Computed values

crystal & symmetry & case & expt. & functional & result \\
\hline
B2 ruthenium aluminide & Pm$\bar{3}$m & +0.8% uniaxial strain along [001] & unstrained RuAl (Pm-3m): volume 13.39 Å³/atom (diffraction) & PET-MAD-S 1.6 (machine-learned potential) & volume 13.3 Å³ per atom \\
monoclinic ScInN$_{2}$ & Cm & - & - & PET-OMat-S (machine-learned potential) & bulk modulus 126 GPa \\
high-temperature clinoenstatite (magnesium metasilicate) & C2/c & +3% biaxial strain in the (001) plane, other dimensions held & unstrained MgSiO3 (enstatite, Pbca): band gap 8.8 eV (300 K, normal-incidence specular reflectance) & r2SCAN & calculated band gap 5.24 eV \\
CoPd3Sn2Bi2 & Cmc21 & - & - & PBE & lattice constant a 8.320 Å; lattice constant b 7.281 Å; lattice constant c 10.61 Å \\
orthorhombic lanthanum gallate & Imma & +0.75% biaxial strain in the (010) plane & - & PBEsol & energy relative to the unstrained cell 1.286 meV/atom; mean in-plane stress, positive in tension 2.318 GPa \\
Pt2Mo-type Ni$_{2}$V & Immm & -1.5% biaxial strain in the (100) plane, other dimensions held & - & r2SCAN & mean Fermi velocity 3.590 10⁵ m/s; energy relative to the unstrained cell 9.092 meV/atom; mean in-plane stress, positive in tension -8.916 GPa \\
monoclinic CdNi$_{2}$Sr$_{2}$ & C2/c & - & - & PBE & net moment 0.00 μB per atom \\
Hf$_{4}$S$_{3}$Te$_{3}$Se$_{2}$ & - & isolated sheet, +2% biaxial strain in its plane & - & PBE & ionization potential 4.93 eV \\